DFT results

compound, symmetry, case, lab value, theory, remark, result
nitratine (NaNO3), R-3c, -1% biaxial strain in the (0001) plane, unstrained NaNO3 (R-3c): volume 12.28 Å³/atom (diffraction), PET-MAD-S 1.6 (machine-learned potential), -, volume 12 Å3/atom
tetragonal K2 Nb1 O6 Ta1, P4/mmm, "(001) biaxial strain, ε = -1%", -, DFT-PBE, -, energy relative to the unstrained structure 3.593 meV/atom; mean biaxial stress (tension positive) -4.693 GPa
rhombohedral Fe1 Mn1 O6 Sb1 Sr1, R3, -, -, HSEsol, -, net magnetization 0.8 μ_B/atom
B2 NiZn, -, -3.6% [001] uniaxial strain, -, MACE-MPA-0 (machine-learned potential), -, energy relative to the unstrained structure 1.514 meV/atom; uniaxial tensile stress (negative in compression) -1.405 GPa
trigonal Nb1 S3 Te1 W1, P3m1, "(0001) biaxial strain, ε = -1.5%", -, r²SCAN+rVV10, -, "near-Fermi-level density of states (DOS, window half-width ≈ 0.2 eV) 0.395 states/eV per atom"
orthorhombic Co2 Pd1 Pt1, Cmmm, +2% [001] uniaxial strain, -, DFT-PBE, -, length of lattice vector a 5.361 angstrom; b-axis lattice constant 7.372 angstrom; length of lattice vector c 2.734 angstrom; ρ 12.89 g cm⁻³; average nearest-neighbor distance ⟨d_NN⟩ 2.657 angstrom; smallest first-neighbour distance of platinum 2.657 angstrom
trigonal Cd1 S2 Se2 Zn3, P3m1, at 6 GPa, -, HSE06+D3(BJ)-ATM, -, theoretical direct band gap 1.939 eV
hexagonal Nb1 Sc1 Se4, P-6m2, -, -, DFT (LDA), -, "near-Fermi-level density of states (DOS, window half-width ≈ 0.2 eV) 1.059 states/eV per atom"
trigonal Al3 As1 P2, P3m1, -, -, r²SCAN+D3(BJ)-ATM, -, formation energy -0.7 eV/atom
tetragonal Hf2 S8 Sn1 Zr1, I-42m, -, -, DFT-PBEsol, -, electron effective mass m* 0.51 m0
romarchite (SnO), -, -, volume 17.46 Å³/atom (diffraction), PBE+D3(BJ), -, volume 17 Å3/atom
Sc2AlBN4, Pm, -, -, SevenNet-l3i5 (machine-learned potential), -, formation energy -1.2 eV/atom
Mo3CrN4, C2/m, +1.5% uniaxial strain along [0001], -, DFT-PBEsol, -, length of lattice vector a 4.839 angstrom; b-axis lattice constant 2.790 angstrom; length of lattice vector c 11.16 angstrom; ρ 8.729 g cm⁻³; average nearest-neighbor distance ⟨d_NN⟩ 2.115 angstrom; smallest first-neighbour distance of molybdenum 2.160 angstrom
tetragonal Al1 F1 H2, P4/mmm, -, -, DFT (r2SCAN), without LO-TO splitting, maximum zone-center phonon frequency (no LO-TO splitting) 2021 cm⁻¹
Br2 Co1, -, "free-standing 2D crystal, in the unit cell of CoCl2", -, hybrid DFT (HSE06), -, maximum site-projected spin moment 2.600 Bohr magnetons
monoclinic Hf1 O8 Zr3, C2/m, -, -, DFT-PBEsol, -, formation energy -3.5 eV/atom